According to r2SCAN+rVV10, As₂OS₂ (space group P1̄) has a maximum directional lattice thermal conductivity at 300 K from the Boltzmann transport equation with r2SCAN of 3.13 W/m·K. According to r²SCAN, Ga2AlN3 (space group Cmc21) (temperature: 300) has a maximum directional lattice thermal conductivity at 300 K from the Boltzmann transport equation with r2SCAN of 127.48 W/m·K, a mean κ_lat at 300 K with no phonon–isotope scattering (r2SCAN phonon BTE) of 126.69 W/m·K, a Γ_4ph/Γ_total of heat-carrying phonons at 300 K (r2SCAN, BTE) of 3.0 %, a phonon mean-free-path at a normalised accumulated thermal conductivity of 0.5 at 300 K (Peierls–Boltzmann equation, r²SCAN) of 639.0 nm, a BTE-calculated LTC along the a axis at 300 K using r2SCAN of 112.59 W/m·K and a b-axis lattice thermal conductivity at 300 K from the Boltzmann transport equation with r2SCAN of 118.46 W/m·K. At the r²SCAN level, In₂CuPS₂ (space group I4̄m2) shows a maximum directional lattice thermal conductivity at 300 K from the Boltzmann transport equation with r2SCAN of 8.73 W/m·K. At the r²SCAN level, ZnHg₂S₃ (space group Cc) (temperature: 300) shows a maximum directional lattice thermal conductivity at 300 K from the Boltzmann transport equation with r2SCAN of 0.76 W/m·K, a mean κ_lat at 300 K with no phonon–isotope scattering (r2SCAN phonon BTE) of 0.59 W/m·K, a Γ_4ph/Γ_total of heat-carrying phonons at 300 K (r2SCAN, BTE) of 30.2 %, a phonon mean-free-path at a normalised accumulated thermal conductivity of 0.5 at 300 K (Peierls–Boltzmann equation, r²SCAN) of 7.2 nm, a BTE-calculated LTC along the a axis at 300 K using r2SCAN of 0.52 W/m·K and a b-axis lattice thermal conductivity at 300 K from the Boltzmann transport equation with r2SCAN of 0.47 W/m·K. At the r2SCAN+rVV10 level, Al₂AgAsSe₂ (space group I4̄m2) shows a maximum directional lattice thermal conductivity at 300 K from the Boltzmann transport equation with r2SCAN of 2.61 W/m·K. At the r²SCAN level, Al₂CaSb₂O₇ (space group R32) shows a maximum directional lattice thermal conductivity at 300 K from the Boltzmann transport equation with r2SCAN of 5.52 W/m·K. At the r²SCAN level, mullite-type Al₄Bi₂O₉ shows a maximum directional lattice thermal conductivity at 300 K from the Boltzmann transport equation with r2SCAN of 9.48 W/m·K and a lattice thermal conductivity enhancement on isotopic purification at 300 K (r2SCAN) of 0.4 %. According to r2SCAN+rVV10, ordered MgTe₀.₂₅Se₀.₅S₀.₂₅ (space group P4̄m2) has a maximum directional lattice thermal conductivity at 300 K from the Boltzmann transport equation with r2SCAN of 11.39 W/m·K. According to r²SCAN, InZnAgTe₃ (space group I4̄2d) (temperature: 300) has a maximum directional lattice thermal conductivity at 300 K from the Boltzmann transport equation with r2SCAN of 2.49 W/m·K, a mean κ_lat at 300 K with no phonon–isotope scattering (r2SCAN phonon BTE) of 2.34 W/m·K, a Γ_4ph/Γ_total of heat-carrying phonons at 300 K (r2SCAN, BTE) of 20.8 %, a phonon mean-free-path at a normalised accumulated thermal conductivity of 0.5 at 300 K (Peierls–Boltzmann equation, r²SCAN) of 116.0 nm, a BTE-calculated LTC along the a axis at 300 K using r2SCAN of 2.49 W/m·K and a b-axis lattice thermal conductivity at 300 K from the Boltzmann transport equation with r2SCAN of 2.49 W/m·K. At the r²SCAN level, NiSi₃P₄ (space group I4̄2m) shows a maximum directional lattice thermal conductivity at 300 K from the Boltzmann transport equation with r2SCAN of 48.62 W/m·K. According to r2SCAN+rVV10, InCdPSe (space group Pmn2₁) (temperature: 300) has a maximum directional lattice thermal conductivity at 300 K from the Boltzmann transport equation with r2SCAN of 8.77 W/m·K, a mean κ_lat at 300 K with no phonon–isotope scattering (r2SCAN phonon BTE) of 7.58 W/m·K, a Γ_4ph/Γ_total of heat-carrying phonons at 300 K (r2SCAN, BTE) of 21.6 %, a phonon mean-free-path at a normalised accumulated thermal conductivity of 0.5 at 300 K (Peierls–Boltzmann equation, r²SCAN) of 170.5 nm, a BTE-calculated LTC along the a axis at 300 K using r2SCAN of 8.77 W/m·K and a b-axis lattice thermal conductivity at 300 K from the Boltzmann transport equation with r2SCAN of 6.03 W/m·K. At the r²SCAN level, InScS₃ (space group I4₁/amd) (temperature: 300) shows a maximum directional lattice thermal conductivity at 300 K from the Boltzmann transport equation with r2SCAN of 3.86 W/m·K, a mean κ_lat at 300 K with no phonon–isotope scattering (r2SCAN phonon BTE) of 3.68 W/m·K, a Γ_4ph/Γ_total of heat-carrying phonons at 300 K (r2SCAN, BTE) of 6.6 %, a phonon mean-free-path at a normalised accumulated thermal conductivity of 0.5 at 300 K (Peierls–Boltzmann equation, r²SCAN) of 115.5 nm, a BTE-calculated LTC along the a axis at 300 K using r2SCAN of 3.86 W/m·K and a b-axis lattice thermal conductivity at 300 K from the Boltzmann transport equation with r2SCAN of 3.86 W/m·K. At the r2SCAN+rVV10 level, IrSb₂ (space group P2₁/c) shows a maximum directional lattice thermal conductivity at 300 K from the Boltzmann transport equation with r2SCAN of 21.59 W/m·K. According to r²SCAN, In₈Ba₈O₁₉ (space group Cm) has a maximum directional lattice thermal conductivity at 300 K from the Boltzmann transport equation with r2SCAN of 2.17 W/m·K. According to r2SCAN+rVV10, Mg3HgTe4 (space group P-43m) has a maximum directional lattice thermal conductivity at 300 K from the Boltzmann transport equation with r2SCAN of 2.26 W/m·K and a relative increase in κ_ph at T = 300 K with all elements monoisotopic (r²SCAN including dispersion forces) of 1.9 %. According to r²SCAN, B3 magnesium selenide has a maximum directional lattice thermal conductivity at 300 K from the Boltzmann transport equation with r2SCAN of 26.86 W/m·K and a lattice thermal conductivity enhancement on isotopic purification at 300 K (r2SCAN) of 11.0 %. According to r2SCAN+rVV10, InGeTe3 (space group R-3) (temperature: 300) has a maximum directional lattice thermal conductivity at 300 K from the Boltzmann transport equation with r2SCAN of 2.23 W/m·K, a mean κ_lat at 300 K with no phonon–isotope scattering (r2SCAN phonon BTE) of 1.74 W/m·K, a Γ_4ph/Γ_total of heat-carrying phonons at 300 K (r2SCAN, BTE) of 6.5 %, a phonon mean-free-path at a normalised accumulated thermal conductivity of 0.5 at 300 K (Peierls–Boltzmann equation, r²SCAN) of 35.9 nm, a BTE-calculated LTC along the a axis at 300 K using r2SCAN of 2.23 W/m·K and a b-axis lattice thermal conductivity at 300 K from the Boltzmann transport equation with r2SCAN of 2.23 W/m·K. In experiments on it, the thermal conductivity is 0.75 W/(m K) (polycrystal, 95% dense, 295 K, laser flash). According to r²SCAN, AlSrSiN₃ (space group Cc) (temperature: 300) has a maximum directional lattice thermal conductivity at 300 K from the Boltzmann transport equation with r2SCAN of 20.98 W/m·K, a mean κ_lat at 300 K with no phonon–isotope scattering (r2SCAN phonon BTE) of 18.48 W/m·K, a Γ_4ph/Γ_total of heat-carrying phonons at 300 K (r2SCAN, BTE) of 5.1 %, a phonon mean-free-path at a normalised accumulated thermal conductivity of 0.5 at 300 K (Peierls–Boltzmann equation, r²SCAN) of 277.1 nm, a BTE-calculated LTC along the a axis at 300 K using r2SCAN of 18.09 W/m·K and a b-axis lattice thermal conductivity at 300 K from the Boltzmann transport equation with r2SCAN of 16.40 W/m·K. According to r2SCAN+rVV10, Cd2ZnSe3 (space group Cc) has a maximum directional lattice thermal conductivity at 300 K from the Boltzmann transport equation with r2SCAN of 4.46 W/m·K. At the r²SCAN level, Ag2Ga2SeS3 (space group C2) shows a maximum directional lattice thermal conductivity at 300 K from the Boltzmann transport equation with r2SCAN of 0.87 W/m·K. At the r²SCAN level, SiS₂ (silicon disulfide) (space group Fd3̄m) shows a maximum directional lattice thermal conductivity at 300 K from the Boltzmann transport equation with r2SCAN of 12.39 W/m·K. According to r2SCAN+rVV10, ordered AlSb₀.₅P₀.₅ (space group I4̄2d) has a maximum directional lattice thermal conductivity at 300 K from the Boltzmann transport equation with r2SCAN of 32.69 W/m·K. At the r2SCAN+rVV10 level, ordered CuGaTe₁.₅S₀.₅ (space group C2) shows a maximum directional lattice thermal conductivity at 300 K from the Boltzmann transport equation with r2SCAN of 8.38 W/m·K. According to r2SCAN+rVV10, MoTeSe (space group P-3m1) has a maximum directional lattice thermal conductivity at 300 K from the Boltzmann transport equation with r2SCAN of 31.72 W/m·K. At the r2SCAN+rVV10 level, monoclinic germanium arsenide shows a maximum directional lattice thermal conductivity at 300 K from the Boltzmann transport equation with r2SCAN of 29.38 W/m·K. At the r²SCAN level, double perovskite MgLa₂GeO₆ shows a maximum directional lattice thermal conductivity at 300 K from the Boltzmann transport equation with r2SCAN of 3.69 W/m·K. At the r²SCAN level, HfZnN₂ (space group P3m1) shows a maximum directional lattice thermal conductivity at 300 K from the Boltzmann transport equation with r2SCAN of 9.48 W/m·K. At the r²SCAN level, Ga₂Zn₂O₅ (space group R3m) shows a maximum directional lattice thermal conductivity at 300 K from the Boltzmann transport equation with r2SCAN of 10.80 W/m·K. At the r²SCAN level, icosahedral boron arsenide (B₆As) shows a maximum directional lattice thermal conductivity at 300 K from the Boltzmann transport equation with r2SCAN of 147.90 W/m·K. According to r²SCAN, Na₂SO₃ (sodium sulfite) (space group P3̄) has a maximum directional lattice thermal conductivity at 300 K from the Boltzmann transport equation with r2SCAN of 1.27 W/m·K. At the r2SCAN+rVV10 level, BeNaSb (space group P6₃/mmc) shows a maximum directional lattice thermal conductivity at 300 K from the Boltzmann transport equation with r2SCAN of 10.60 W/m·K. According to r²SCAN, Ga₄Sr₃O₉ (space group P1̄) has a maximum directional lattice thermal conductivity at 300 K from the Boltzmann transport equation with r2SCAN of 2.49 W/m·K.